According to PBE+D3(BJ), orthorhombic Ag5F3I2 [Immm] (under 4.5 GPa pressure) has a volume of 18 Å^3/atom. According to r²SCAN, MoNb2N3 [P-3m1] has a volume of 11 Å^3/atom. At the MACE-MPA-0 (machine-learned potential) level, monoclinic PtPd3Ge4 [Pm] shows a volume of 17 Å^3/atom. At the PBE level, orthorhombic ordered InP0.25As0.75 [Pmm2] (biaxially strained by +1.2% in the (001) plane) shows a volume of 29 Å^3/atom. At the PBEsol level, orthorhombic ordered Ga0.8Al0.2P0.8As0.2 [Imm2] (biaxially strained by -1.6% in the (001) plane) shows a volume of 20 Å^3/atom. According to LDA, B1 lead monotelluride has a volume of 32 Å^3/atom. In the lab, it shows a volume of 33.90 Å³/atom (diffraction). At the PET-OMat-S (machine-learned potential) level, tetragonal Pd4FePt3 [I4/mmm] shows a volume of 15 Å^3/atom. At the SevenNet-l3i5 (machine-learned potential) level, monoclinic PdRu3Ge2Si2 [Pm] shows a volume of 15 Å^3/atom. At the PBEsol level, tetragonal ordered Sc0.5Ga0.5N [P4/mmm] (biaxially strained by +3% in the (001) plane) shows a volume of 11 Å^3/atom. According to PBEsol, Ga8PAs6Sb [Pmm2] (-1% biaxial strain in the (001) plane) has a volume of 23 Å^3/atom. According to CHGNet 0.3.0 (machine-learned potential), wurtzite cadmium monoxide has a volume of 17 Å^3/atom. When CdO (Fm-3m) is measured, the volume is 12.94 Å³/atom (diffraction). At the PBE+U level, Tb2VFeO6 [P21/c] shows a volume of 12 Å^3/atom. At the LAK level, trigonal HfZr2CN2 [P3m1] shows a volume of 13 Å^3/atom. At the WC level, AlNbO4 [P-4m2] shows a volume of 10 Å^3/atom. At the MACE-MPA-0 (machine-learned potential) level, tetragonal ordered Hg0.8Mg0.2Se0.2Te0.8 [I-4] ([110] axis strained uniaxially by -0.75%) shows a volume of 35 Å^3/atom. According to PET-OMAD-S (machine-learned potential), paraelectric lithium metaniobate (biaxially strained by -1% in the (11-20) plane) has a volume of 10 Å^3/atom. Measurements on unstrained LiNbO3 (R-3c) find a volume of 10.29 Å³/atom (diffraction). At the EAM (force field) level, tetragonal PtPdNi2 [I-4m2] shows a volume of 13 Å^3/atom. At the PBE level, rhombohedral Fe6Pd7In13 [R-3] shows a volume of 18 Å^3/atom. At the AM05 level, trigonal NiZnGa2 [P-3m1] (under 4 GPa pressure) shows a volume of 15 Å^3/atom. At the MACE-MPA-0 (machine-learned potential) level, orthorhombic GeNbCSn [Pmm2] (remark: doubtful: it relaxed to a cell whose proportions differ from the given one's by over 8%) shows a volume of 20 Å^3/atom. According to PBE, orthorhombic ordered YSc0.5In0.5N2 [Cmme] has a volume of 14 Å^3/atom. At the PBE level, trigonal Ba2SrZr2SnO9 [P3m1] (biaxially strained by -2% in the (0001) plane) shows a volume of 14 Å^3/atom. According to PET-MAD-S 1.6 (machine-learned potential), rhombohedral GaZnAlO4 [R3m] has a volume of 10 Å^3/atom. According to PBE, rhombohedral Al7P4As3 [R3m] (R3m ordering, 43% unlike pairs) has a volume of 22 Å^3/atom. According to PBE, trigonal AgInAu2Sn [P3m1] (biaxially strained by +2.4% in the (10-10) plane) has a volume of 23 Å^3/atom. At the PET-OMAD-S (machine-learned potential) level, Nb2Ta3C5 [R3m] shows a volume of 13 Å^3/atom. According to MACE-MPA-0+D3(BJ) (machine-learned potential), tetragonal ordered SrHf0.5Ti0.5O3 [I4/m] (biaxially strained by +0.75% in the (001) plane) has a volume of 13 Å^3/atom. According to rigid-ion Morse (force field), trigonal ordered Mg0.5Zn0.5O [P3m1] ([0001] axis strained uniaxially by -3%) has a volume of 12 Å^3/atom. At the PBE level, monoclinic ordered Ge2.5Si0.5N4 [Pm] ([010] axis strained uniaxially by +2.25%) shows a volume of 12 Å^3/atom. At the SCAN level, hexagonal PbFCl [P63/mmc] ([0001] axis strained uniaxially by -1%) shows a volume of 20 Å^3/atom. When unstrained PbFCl (P4/nmm) is measured, the volume is 20.32 Å³/atom (diffraction). At the PBE level, IrPtO4 [Pmmm] (-0.5% biaxial strain in the (001) plane) shows a volume of 11 Å^3/atom. At the PBE level, orthorhombic Fe2Al5Si5 [Cmcm] shows a volume of 15 Å^3/atom.